Computed values

Q: What does DFT (PBEsol) give for L12 PtFe3 [Pm-3m]?
A: The cell volume per atom is 12.4 Å³/atom.
Experiment gives PtFe3 (Pm-3m) a volume of 12.97 Å³/atom (diffraction).

Q: What does PET-OMAD-S (machine-learned potential) give for MgZn2Se3 [P3m1]?
A: The cell volume per atom is 23.6 Å³/atom.

Task: estimate the PET-OMAD-S (machine-learned potential) result for Ta2AlC MAX phase (-2.4% isotropic strain within the (10-10) plane).
Answer: cell volume per atom 13.7 Å³/atom

Task: estimate the r2SCAN meta-GGA result for paramontroseite VO2 [Pnma] (+1.2% biaxial strain in the (010) plane).
Answer: cell volume per atom 10.8 Å³/atom
In experiments on unstrained VO2 (Pnma), the volume is 11.21 Å³/atom (diffraction).

Q: What does r2SCAN meta-GGA give for α-tin monosulfide (+1% isotropic strain within the (100) plane)?
A: The cell volume per atom is 25.8 Å³/atom.
In experiments on unstrained SnS (Pnma), the volume is 24.31 Å³/atom (diffraction).

Task: estimate the BEEF-vdW result for AgIn2NiBiSb [C2].
Answer: cell volume per atom 23.4 Å³/atom

Task: estimate the MACE-MPA-0 (machine-learned potential) result for MgCdZn5O7 [R3m].
Answer: cell volume per atom 13.0 Å³/atom

Q: What does DFT (PBEsol) give for Fe3Si4 [I4/mmm]?
A: The cell volume per atom is 10.8 Å³/atom.

Q: What does DFT-LDA give for Cd3ZnS3Te [Pm] (-1% isotropic strain within the (010) plane)?
A: The cell volume per atom is 24.8 Å³/atom.

Task: estimate the r2SCAN+rVV10 result for Hf2ZrTiO8 [Cmm2] (-2.4% biaxial strain in the (001) plane).
Answer: cell volume per atom 11.6 Å³/atom

Task: estimate the EAM (force field) result for TiTaWMo [Pmmm].
Answer: cell volume per atom 16.6 Å³/atom

Task: estimate the DFT (PBEsol) result for Mo3B4 [Immm].
Answer: cell volume per atom 9.5 Å³/atom

Q: What does SCAN+rVV10 give for TiPtSi [F-43m] (at 4 GPa)?
A: The cell volume per atom is 16.1 Å³/atom.

Task: estimate the OFR2 result for WMoPt2 [Cmmm].
Answer: cell volume per atom 15.1 Å³/atom

Task: estimate the DFT (PBEsol) result for wurtzite boron phosphide [P6_3mc] (+0.5% isotropic strain within the (10-10) plane).
Answer: cell volume per atom 11.6 Å³/atom
Measurements on unstrained BP (F-43m) find a volume of 11.68 Å³/atom (diffraction).

Task: estimate the r2SCAN meta-GGA result for LiF (lithium fluoride) [Fm-3m] (+0.8% isotropic strain within the (110) plane).
Answer: cell volume per atom 8.0 Å³/atom
As measured, unstrained LiF (Fm-3m) has a volume of 8.17 Å³/atom (diffraction).

Q: What does DFT (PBEsol) give for BaZrP2O8 [P-3m1]?
A: The cell volume per atom is 15.0 Å³/atom.

Q: What does DFT-LDA give for Ba3BiO [Pm-3m]?
A: The cell volume per atom is 30.4 Å³/atom.

Q: What does SevenNet-l3i5 (machine-learned potential) give for HgZnSn2Bi4 [I-4]?
A: The cell volume per atom is 37.9 Å³/atom.

Task: estimate the HSE06 hybrid DFT result for Rb2TlI3 [Immm].
Answer: cell volume per atom 49.3 Å³/atom

Q: What does r2SCAN+D3(BJ) give for γ-indium monoselenide (at 4 GPa)?
A: The cell volume per atom is 26.6 Å³/atom.

Q: What does rVV10 give for SnBr2 (tin(II) bromide) [C2/m]?
A: The cell volume per atom is 32.1 Å³/atom.

Task: estimate the DFT (PBEsol) result for B2 YAg.
Answer: cell volume per atom 23.0 Å³/atom
In the lab, it shows a volume of 23.70 Å³/atom (diffraction).

Q: What does PET-OMat-S (machine-learned potential) give for NaLiBe2Bi2 [P-3m1]?
A: The cell volume per atom is 21.6 Å³/atom.